{"formula": "RuTaP", "sg": "No. 62", "xc": "DFT (r2SCAN)", "calculated band gap [eV]": 0.00}
{"formula": "wurtzite ZnS", "sg": "No. 186", "xc": "hybrid DFT (HSE06)", "calculated band gap [eV]": 3.49, "expt.": "band gap = 3.91 eV (2H, 2 K, gap at Gamma)"}
{"formula": "ScBi3O6", "sg": "No. 148", "xc": "HSEsol", "calculated band gap [eV]": 3.40}
{"formula": "Zn3Sr2O5", "sg": "No. 38", "xc": "HSEsol", "calculated band gap [eV]": 3.50}
{"formula": "ZnTi2N MAX phase", "xc": "hybrid DFT (HSE06)", "calculated band gap [eV]": 0.00}
{"formula": "GdLiO2", "sg": "No. 62", "xc": "hybrid DFT (HSE06)", "calculated band gap [eV]": 5.96}
{"formula": "SrNaP", "sg": "No. 189", "xc": "DD-r2SCANH with spin-orbit coupling", "calculated band gap [eV]": 2.49}
{"formula": "CuSrF4", "sg": "No. 140", "xc": "hybrid DFT (HSE06)", "calculated band gap [eV]": 5.56}
{"formula": "GaTe", "sg": "No. 166", "xc": "hybrid DFT (HSE06)", "calculated band gap [eV]": 0.85, "expt.": "GaTe (C2/m): band gap = 1.64 eV (single crystal, 295 K, optical absorption)"}
{"formula": "Ag2SiTe3", "sg": "No. 36", "xc": "r2SCAN+rVV10", "calculated band gap [eV]": 0.85}
{"formula": "ZrLi2N2", "sg": "No. 164", "xc": "hybrid DFT (HSE06)", "calculated band gap [eV]": 2.78}
{"formula": "Hf3SnO8", "sg": "P2", "xc": "r2SCAN+rVV10", "calculated band gap [eV]": 4.47}
{"formula": "GaAg2BSe4", "sg": "No. 82", "xc": "DD-RSH-CAM with spin-orbit coupling", "calculated band gap [eV]": 2.28}
{"formula": "MgCd5P2Cl6", "sg": "P-3m1", "xc": "hybrid DFT (HSE06)", "calculated band gap [eV]": 3.24}
{"formula": "RuRb2ONI5", "sg": "No. 62", "xc": "hybrid DFT (HSE06)", "calculated band gap [eV]": 2.20}
{"formula": "ordered MgTe0.5S0.5", "sg": "No. 122", "xc": "hybrid DFT (HSE06)", "calculated band gap [eV]": 3.40}